Simulation summary

At the PBEsol level, PtNi (Imm2, no. 44) shows an atomic volume of 12.9 Å³/atom.
According to PBE, ZnMgSe₂ (R3̄m, no. 166) has an atomic volume of 20.2 Å³/atom.
At the PBE level, In3AlSbP3 (Pmm2) shows an atomic volume of 27.2 Å³/atom.
Experimentally, YRbCs2F6 (Fm-3m) has a volume of 22.29 Å³/atom (diffraction). According to SevenNet-0 (machine-learned potential), YRbCs₂F₆ (Fm3̄m, no. 225) has an atomic volume of 23.7 Å³/atom.
At the PET-MAD-S 1.6 (machine-learned potential) level, Sn₂Pb (P2, no. 3) shows an atomic volume of 29.3 Å³/atom.
At the WC level, PtOS (P4/nmm, no. 129) shows an atomic volume of 12.6 Å³/atom.
According to PBEsol, ZrHfO₄ (P2₁, no. 4) has an atomic volume of 11.5 Å³/atom.
Experiment gives Bi4Te3 (R-3m) a volume of 34.22 Å³/atom (diffraction). At the LDA level, pilsenite (Bi4Te3) (R-3m) shows an atomic volume of 33.3 Å³/atom.
At the PBE level, FeRuBi₂O₆ (R3, no. 146) (ε_[0001] = -1.5%, uniaxial) shows an atomic volume of 12.7 Å³/atom.
At the PBE+D3(BJ) level, PbGeP₂ (P3m1, no. 156) shows an atomic volume of 26.9 Å³/atom.
According to PBE, AlCuTi₂ (Pmmm, no. 47) has an atomic volume of 15.3 Å³/atom.
In the lab, unstrained MgS (Fm-3m) shows a volume of 17.61 Å³/atom (diffraction). According to PBE+D3(BJ), B3 MgS (ε_[111] = -0.75%, uniaxial) has an atomic volume of 22.2 Å³/atom.